Calculations on Hf3ZnAl2 [P4/mmm] with PET-MAD-S 1.6 (machine-learned potential) yield a C44 of 97.25 GPa, a Poisson's ratio ν_H in the Hill approximation of 0.275, a polycrystalline longitudinal elastic wave velocity v_l of 4.370 km s⁻¹, a S-wave velocity of the polycrystalline material of 2.436 km s⁻¹ and a Θ_D (elastic) of 307.4 K. With DFT-PBEsol, we obtain for CuAl3As2S2 [P-4m2] a bulk modulus of 80 GPa. Calculations on hcp Co (under +4.5% shear between [1-100] and [0001]) with DFT-r2SCAN yield a calculated bandgap energy of 0.00 eV. In experiments on unstrained Co (P63/mmc), the band gap is 0 eV (a metal, no gap). With MACE-MPA-0 (machine-learned potential), we obtain for LaNiCuGa [R3m] an atomic volume of 19.1 A^3/atom. With HSE12s+SOC, we obtain for the Y-Ru-Al compound YRuAl [#187] (at the lattice parameters of YRuGa) a N(E) within ~0.2 eV of E_F of 0.524 states/eV per atom and a Fermi-surface average of v_F of 5.817 10⁵ m/s. Calculations on K2MgHfTe4 (potassium magnesium hafnium telluride) [#121] with DFT-PBEsol (remark: without LO-TO splitting) yield a highest-frequency Γ mode without LO–TO splitting of 251 cm-1. Calculations on Mg2CdZnS4 (magnesium cadmium zinc sulfide) [#160] with PBEsol+D3(BJ) yield a heat of formation of -1.11 eV per atom. With DFT-PBEsol, we obtain for Al2Se3 (aluminum selenide) [#148] (remark: without LO-TO splitting) a highest-frequency Γ mode without LO–TO splitting of 393 cm-1. Calculations on Sc2GaAlN4 (scandium gallium aluminum nitride) [#10] (uniaxial [100] strain of +1%) with TM yield a calculated bandgap energy of 1.16 eV. With DFT-PBEsol, we obtain for BTaO4 [#216] an atomic volume of 18.4 A^3/atom. Experiment gives BTaO4 (I41/amd) a volume of 8.82 Å³/atom (diffraction). With DFT-PBEsol, we obtain for NaMoTl2F6 (sodium molybdenum thallium fluoride) [#225] a calculated bandgap energy of 0.73 eV. Calculations on Sr2Pb2Ge2Sb3As [#8] with DFT-HSE06 yield a calculated bandgap energy of 0.45 eV. With optPBE-vdW, we obtain for TiHf2NbC4 (titanium hafnium niobium carbide) [#25] an atomic volume of 11.8 A^3/atom. Calculations on CsRb3TeHI [#44] with PET-MAD-S 1.6 (machine-learned potential) yield an atomic volume of 42.6 A^3/atom. Calculations on KSrSCl [#160] with DFT-PBEsol yield a Hill shear modulus of 16.00 GPa, an E_VRH of 40.16 GPa, a C11 of 53.92 GPa, a C12 of 17.51 GPa and a C13 of 17.09 GPa. With PET-OMAD-S (machine-learned potential), we obtain for the Pt-Rh-Au-Zn compound Pt2RhAuZn2 [#139] a heat of formation of -0.30 eV per atom.